crystal & symmetry & system & functional & remark & result & measured \\
\hline
Ti2Cd & P63/mmc & - & HSE03 & - & mean density of states in a window of roughly ±0.2 eV centred on E$_F$ 0.409 states/eV per atom; spin polarization around the Fermi energy 27.13 %; G$_H$ 46.40 GPa; aggregate Young's modulus Y (VRH) 120.9 GPa; second-order elastic constant C$_{11}$ 175.1 GPa; second-order elastic constant C$_{12}$ 93.12 GPa & - \\
Hf6MnAsP & P-6 & no spin & r²SCAN & - & mean density of states in a window of roughly ±0.4 eV centred on E$_F$ 0.773 states/eV per atom & - \\
CoSr$_2$O$_3$Cl & P4/nmm & no spin & HSE06 & - & calculated min. direct gap 2.620 eV & - \\
CoPbS$_2$ & P4/nmm & on the lattice of BaCoS2 & PBEsol+DMFT & - & largest long-lived d-shell local moment in the paramagnetic state 1.279 μ_B; maximum short-time (τ = 0) d-shell moment 1.732 μ_B; mass enhancement m*/m 3.946 & - \\
face-centered cubic rhodium & - & - & MEAM (force field) & - & V/N 14 Å³/atom & volume = 13.75 Å³/atom (diffraction) \\
GaCd$_5$Mn$_2$ & Pbam & on the lattice of Mn2Zn5Ga & HSE06 & - & net spin moment 0.9 Bohr magnetons per atom & - \\
Al$_2$Ga$_4$AsSb$_5$ & C2 & -0.5% biaxial strain in the (001) plane & HSE06 & - & cell parameter a 13.50 Å; b lattice parameter 6.036 Å; c-axis lattice parameter 8.602 Å; density 5.071 g cm⁻³; mean nearest-neighbour distance 2.573 Å; shortest bond length from Sb to its first coordination sphere 2.623 Å & - \\
Mg2NiAl & P63/mmc & +1.5% uniaxial strain along [1-100], other dimensions held & HSE06 & - & mean density of states in a window of roughly ±0.2 eV centred on E$_F$ 0.268 states/eV per atom; elastic strain energy 1.411 meV per atom; uniaxial tensile stress (negative in compression) 1.985 GPa & - \\
C$_3$H$_3$BrN$_2$S$_3$ & P2$_1$/m & -1% biaxial strain in the (001) plane & HSE06+D3(BJ) & - & calculated band gap 2.2 eV & - \\
ScGaB$_2$N$_4$ & I$\bar{4}$m2 & - & r²SCAN & - & hole effective mass (harmonic mean over directions) 0.791 m_e & - \\
CuNiPtSc & Pmmm & - & rMS-RPBEl & - & formation energy from the elements -0.6 eV per atom & - \\
NbTiN$_2$ & P4/mmm & -1.6% biaxial strain in the (001) plane & vdW-DF-cx & - & calculated band gap 0.0 eV & - \\
RaSrCaFeSe6 & F-43m & - & PBEsol & - & lowest optical phonon frequency at Γ (imaginary shown as negative) -42.18 cm^-1 & - \\
PtPd$_2$Y$_3$Li$_3$Si$_3$ & Cm & Cm order & PET-OMAD-S (machine-learned potential) & - & formation energy from the elements -0.8 eV per atom & - \\
CuTiNS & R-3m & at 16 GPa & r²SCAN & - & dilatation ΔV/V -8.515 % & - \\
FeW$_2$B$_2$ & P4/mbm & +1% uniaxial strain along [001] & TPSS & - & net spin moment 0.4 Bohr magnetons per atom & - \\
Cr$_2$CaS$_4$ & P2/m & spins parallel & HSE06 & - & net spin moment 0.9 Bohr magnetons per atom & - \\
HgNaF$_3$ & R3c & - & BLYP+U & doubtful & hole effective mass (harmonic mean over directions) 2.534 m_e & - \\
In$_5$Ag$_2$ & C2/m & - & PBEsol & - & mean density of states in a window of roughly ±0.2 eV centred on E$_F$ 0.412 states/eV per atom & - \\
C$_8$H$_6$O$_4$ & P$\bar{1}$ & at 4 GPa & PET-OMAD-S+D3(BJ) (machine-learned potential) & - & lowest optical phonon frequency at Γ (imaginary shown as negative) 89.66 cm^-1 & - \\
Sn$_4$Au$_2$Cu & C2/m & - & MACE-MPA-0 (machine-learned potential) & - & lowest optical phonon frequency at Γ (imaginary shown as negative) 32.76 cm^-1 & - \\
Cs2CuMnI5Cl & Fmm2 & spins parallel & HSEsol & - & calculated band gap 0.8 eV & - \\
MoSc$_6$O$_{12}$ & R$\bar{3}$ & - & PBEsol & - & second-order elastic constant C$_{13}$ 115.6 GPa; second-order elastic constant C$_{33}$ 314.5 GPa; second-order elastic constant C$_{44}$ 93.12 GPa; ν$_{VRH}$ 0.311; polycrystalline P-wave velocity 7.941 km/s; polycrystalline shear wave velocity 4.162 km/s & - \\
CdBa$_2$Se$_2$F$_2$ & P$\bar{4}$m2 & +2.4% shear strain between [100] and [001] & Hartree-Fock & - & optical transition energy (median) 13.72 eV & - \\
Ba$_2$SO & Cc & - & PBEsol & - & formation energy from the elements -2.2 eV per atom & - \\
VCu2Ge & I4/mmm & -1% uniaxial strain along [110] & r²SCAN & - & V/N 13 Å³/atom & - \\
Bi$_3$In$_3$Pd & I4mm & - & r²SCAN & - & calculated band gap 0.0 eV & - \\
NbCsRb$_2$O$_4$ & Aem2 & - & MACE-MPA-0 (machine-learned potential) & - & formation energy from the elements -2.2 eV per atom & - \\
hexagonal tungsten trioxide & P6/mmm & +1% biaxial strain in the (11-20) plane & PBEsol & - & calculated min. direct gap 1.295 eV & unstrained WO3 (P21/c): smallest direct gap = 3.5 eV (direct optical gap, photoelectrochemical) \\
Sn$_5$Hf$_3$C$_4$S$_2$O$_2$ & Pm & - & PBEsol & - & mean density of states in a window of roughly ±0.4 eV centred on E$_F$ 0.179 states/eV per atom & - \\
Sc2CdS4 & Fd-3m & - & revTPSS & - & formation energy from the elements -1.6 eV per atom & - \\
NiAs-type SnPt & P6$_3$/mmc & - & r²SCAN & - & second-order elastic constant C$_{13}$ 92.71 GPa; second-order elastic constant C$_{33}$ 301.3 GPa; second-order elastic constant C$_{44}$ 63.25 GPa; ν$_{VRH}$ 0.349; polycrystalline P-wave velocity 4.044 km/s; polycrystalline shear wave velocity 1.946 km/s & - \\